Calculated properties

| formula | space group | case | theory | remark | average volume per atom [Å^3/atom] | lab value |
|---|---|---|---|---|---|---|
| GaAlP2 | P-4m2 | at 2 GPa | GGA-PBEsol | - | 19.8 | - |
| Li2GeBr4 | #139 | - | GGA-PBEsol | - | 28.6 | - |
| ZrPdHg2 | #123 | - | PET-OMat-S (machine-learned potential) | - | 20.3 | - |
| Ta2MoWSi2C6 | #8 | under biaxial strain of -1.2% in the (001) plane | r2SCAN meta-GGA | - | 12.2 | - |
| Ca3OTe2 | #164 | - | HSE06 hybrid DFT | - | 25.3 | - |
| C52H32N6 | #2 | - | r2SCAN+D3(BJ) | doubtful: the cell isn't fully relaxed | 10.0 | volume 10.63 Å³/atom (295 K, diffraction) |
| C12H8N2Te4 | P-1 | at 1 GPa | HSE06+D3(BJ) | - | 11.9 | - |
| SrCaCuN | #63 | - | GGA-PBEsol | - | 20.6 | - |
| SrRhAg2F8 | #119 | P = 8 GPa | PET-OMat-S (machine-learned potential) | - | 13.0 | - |
| TiAlN2 | P3m1 | - | r2SCAN meta-GGA | - | 11.4 | - |
| PdAl2 | Fm-3m | at 16 GPa | GGA-PBEsol | - | 15.3 | - |
| Sc5Pt4Sn | #123 | +0.8% axial strain in the [100] direction | MACE-MPA-0 (machine-learned potential) | - | 19.0 | - |
| ZrTiMoO6 | #8 | - | GGA-PBEsol | - | 10.5 | - |
| PbGeBr4 | #12 | - | rVV10 | - | 32.7 | - |
| LaCu2BiO2Te2 | Cmm2 | - | r2SCAN meta-GGA | - | 20.0 | - |
| Mg2Cd3ZnS6 | #10 | -3% axial strain in the [001] direction | GGA-PBEsol | - | 18.3 | - |
| orthorhombic Bi2Se3 | - | under biaxial strain of -0.75% in the (001) plane | r2SCAN meta-GGA | - | 29.4 | unstrained Bi2Se3 (Pnma): volume 28.11 Å³/atom (diffraction) |
| Co2AlSn2 | #164 | under biaxial strain of -1% in the (10-10) plane | r2SCAN meta-GGA | - | 15.6 | - |
| V5Ru3 | P4/mmm | - | HSE06 hybrid DFT | - | 13.0 | - |
| NbTiMoS6 | #156 | under biaxial strain of -1% in the (0001) plane | GFN1-xTB (tight binding) | doubtful: it relaxed to a cell whose proportions differ from the given one's by over 8% | 16.4 | - |
| BeHg2SSe2 | #36 | - | r2SCAN meta-GGA | - | 23.4 | - |
| scheelite-type LuVO4 | - | +0.8% axial strain in the [100] direction | GGA-PBEsol | - | 11.3 | unstrained LuVO4 (I41/amd): volume 12.80 Å³/atom (298 K, diffraction) |
| Cd3Zn5S4Se4 | #156 | - | HSE06 hybrid DFT | - | 23.6 | - |
| gamma-glycine (C2H5NO2) | #144 | P = 1 GPa | r2SCAN+D3(BJ) | - | 7.3 | C2H5NO2 (P32) at ambient pressure: volume 7.79 Å³/atom (173 K, diffraction) |